Simulation summary

compound & symmetry & case & method & remark & result & expt. \\
\hline
Ca₆AgAuIn₄ & I4/mmm & - & vdW-DF3-opt2 & doubtful: it includes the strain energy of another functional's geometry & formation energy from the elements -0.5 eV atom⁻¹ & - \\
Ta₄AuC₂P & P6̄m2 & - & DFT-HSE06 & - & mean atomic volume 14 Å^3/atom & - \\
KMgBi & P4/nmm & pressure: 2 GPa & DFT-r2SCAN & - & lattice parameter a 4.797 angstrom; unit-cell parameter c 8.143 angstrom; density 4.827 g/cm^3; average nearest-neighbor distance ⟨d_NN⟩ 3.153 angstrom; shortest K–neighbor distance in the first coordination shell 3.563 angstrom; longest K–neighbour distance in the first coordination sphere 3.737 angstrom & KMgBi (P4/nmm) at ambient pressure: a = 4.881, c = 8.382 Å \\
V₆CO₂ & P3̄1m & - & MACE-MPA-0 (machine-learned potential) & - & C44 64.10 GPa; polycrystalline Poisson's ratio ν (Hill average) 0.372; longitudinal acoustic velocity (polycrystalline average) 6.111 km s⁻¹; S-wave velocity of the polycrystalline material 2.760 km s⁻¹; Debye temperature Θ_D from the average sound velocity 391.3 K & - \\
As₅P₃ & P3m1 & [112̄0] axis strained uniaxially by +3% & HSE06+D3(BJ) & - & mean atomic volume 21 Å^3/atom & - \\
CsKRb₂Br₄F₄ & Amm2 & - & DFT-PBEsol & - & electron band mass 1.09 m0 & - \\
RbKS & Pnma & - & MACE-MPA-0 (machine-learned potential) & - & mean atomic volume 33 Å^3/atom & - \\
GaP₃ & R3̄m & - & PET-MAD-S 1.6 (machine-learned potential) & - & mean atomic volume 18 Å^3/atom & - \\
ZnO & P6₃mc & - & MS0 & - & calculated E_g^dir 0.944 eV & ZnO (wurtzite, P63mc): band gap = 3.2 eV \\
BeZnSe2 & I-42d & - & DFT-r2SCAN & - & lattice thermal conductivity at room temperature, averaged over x, y and z 16.85 W/m·K; κ_lat ⊥ c at room temperature 16.84 W/m·K; isotropic average of the lattice thermal conductivity tensor at room temperature in the absence of isotopic disorder 18.09 W/m·K & - \\
B1 CdO & - & - & rev-vdW-DF2 & - & mean atomic volume 13 Å^3/atom & volume = 12.94 Å³/atom (diffraction) \\
CsCl-type LiPd & Pm-3m & +3% biaxial strain in the (111) plane, other dimensions held & DFT-r2SCAN & - & electronic DOS in a window of about ±0.2 eV centered on the Fermi energy 0.287 states/eV per atom; Fermi-surface average of v_F 8.699 10⁵ m/s; E(ε) − E(0) 12.81 meV per atom; average of the two in-plane principal stresses (tension taken as positive) 4.962 GPa & - \\
TaW₃ & P4/mmm & - & DFT-r2SCAN & - & lattice parameter a 4.518 angstrom; unit-cell parameter c 3.196 angstrom; density 18.64 g/cm^3; average nearest-neighbor distance ⟨d_NN⟩ 2.767 angstrom & - \\
CsK₃Au₂Bi₂ & Pm & - & MACE-MPA-0 (machine-learned potential) & doubtful: it relaxed to a cell whose proportions differ from the given one's by over 8% & Voigt–Reuss–Hill shear modulus 6.10 GPa; Young's modulus (Voigt–Reuss–Hill average) 16.21 GPa; polycrystalline Poisson's ratio ν (Hill average) 0.329; longitudinal acoustic velocity (polycrystalline average) 2.060 km s⁻¹; S-wave velocity of the polycrystalline material 1.040 km s⁻¹; Debye temperature Θ_D from the average sound velocity 102.3 K & - \\
Hf3SiO8 & I-42m & - & DD-RSH-CAM & - & calculated E_g^dir 7.784 eV & - \\
Hf₂MoPd & Fm3̄m & - & PET-OMat-S (machine-learned potential) & - & longitudinal acoustic velocity (polycrystalline average) 4.337 km s⁻¹; S-wave velocity of the polycrystalline material 2.211 km s⁻¹; Debye temperature Θ_D from the average sound velocity 281.2 K & - \\
ZrTiVO & Immm & - & DFT-r2SCAN & - & formation energy from the elements -1.4 eV atom⁻¹ & - \\
tetragonal BaO₂ & I4/mmm & - & DFT-HSE06 & - & mean atomic volume 17 Å^3/atom & volume = 16.52 Å³/atom (diffraction) \\
Mg6In2N & P4/mmm & - & TM & doubtful: the average over energy may be far from the value at the Fermi level itself, and can even change the other way & electronic DOS in a window of about ±0.2 eV centered on the Fermi energy 0.321 states/eV per atom & - \\
Cd₄STe₃ & P3m1 & - & DFT-r2SCAN & - & formation energy from the elements -0.6 eV atom⁻¹ & - \\
SrMoO₄ & I4₁/amd & - & DFT-PBEsol & - & mean atomic volume 17 Å^3/atom & SrMoO4 (I41/a): volume = 14.71 Å³/atom (diffraction) \\
Cd₂Zn₃S₃Se₂ & Imm2 & +1% equibiaxial strain in (010) & DFT (LDA) & - & E(ε) − E(0) 1.653 meV per atom; average of the two in-plane principal stresses (tension taken as positive) 1.204 GPa & - \\
double perovskite Ba₂ScSbO₆ & - & +2.25% biaxial strain parallel to (001), zero out-of-plane strain & N12 & without LO-TO splitting & top zone-centre optical mode 707 cm-1 & - \\
IrPtCuAl & Pmmm & - & optB88-vdW & without LO-TO splitting & top zone-centre optical mode 293 cm-1 & - \\